{"compound": "AlBN2", "space_group": "Pmc21, no. 26", "system": "under uniaxial strain of +1% in the [100] direction", "method": "HSE06@PBE", "calculated band-gap energy [eV]": 5.59}
{"compound": "Cd2SSe", "space_group": "P3m1", "method": "PBE0@PBE", "calculated band-gap energy [eV]": 2.22}
{"compound": "Ba2ZrTiO6", "space_group": "P4/mmm", "system": "-1% uniaxial strain along [001]", "method": "HSE06", "calculated band-gap energy [eV]": 3.71, "experimental value": "unstrained Ba2ZrTiO6 (alloy, Pm-3m): band gap 3.3 eV (diffuse reflectance)"}
{"compound": "Se6TiZr2", "space_group": "R-3, no. 148", "method": "rev-vdW-DF2", "calculated band-gap energy [eV]": 0.00}
{"compound": "MnCoAl2", "space_group": "P4/mmm", "system": "+2.4% biaxial strain in the (110) plane, other dimensions held", "method": "r²SCAN", "calculated band-gap energy [eV]": 0.00}
{"compound": "C5WZr4", "space_group": "R-3m, no. 166", "method": "PBEsol", "calculated band-gap energy [eV]": 0.00}
{"compound": "InCrO3", "space_group": "R3c", "system": "+2% biaxial strain in the (11-20) plane", "method": "WC", "calculated band-gap energy [eV]": 0.70}
{"compound": "C2Ge2Si3Sn", "space_group": "Cmm2, no. 35", "system": "at 2.5 gigapascals", "method": "PBEsol", "calculated band-gap energy [eV]": 0.00}
{"compound": "C5GeSi4", "space_group": "I-4m2, no. 119", "system": "in the SnSi4C5 lattice", "method": "GFN1-xTB (tight binding)", "calculated band-gap energy [eV]": 2.00}
{"compound": "GaInS2", "space_group": "P3m1, no. 156", "method": "HSE06@PBE", "calculated band-gap energy [eV]": 1.77}
{"compound": "TiNb", "space_group": "Cmmm", "system": "+3% biaxial strain in the (010) plane, other dimensions held", "method": "PBEsol", "calculated band-gap energy [eV]": 0.00}
{"compound": "MoO6W", "space_group": "P4mm, no. 99", "system": "(001)-plane biaxial strain: -1%", "method": "HSE06@PBE", "calculated band-gap energy [eV]": 1.80}
{"compound": "InGa3SbAs3", "space_group": "Pmm2", "method": "B3LYP", "remark": "doubtful: the run may have ended in a false, metastable or unconverged electronic or spin state", "calculated band-gap energy [eV]": 0.00}
{"compound": "GdIr2KS6", "space_group": "P4/mmm, no. 123", "system": "at 4 gigapascals", "method": "HSEsol", "calculated band-gap energy [eV]": 0.00}
{"compound": "GaAl5Sb6", "space_group": "Pm", "system": "+1.12% shear strain between [010] and [100]", "method": "LAK", "calculated band-gap energy [eV]": 1.34}
{"compound": "AlAs2Ga", "space_group": "Cm, no. 8", "method": "LDA", "calculated band-gap energy [eV]": 0.77}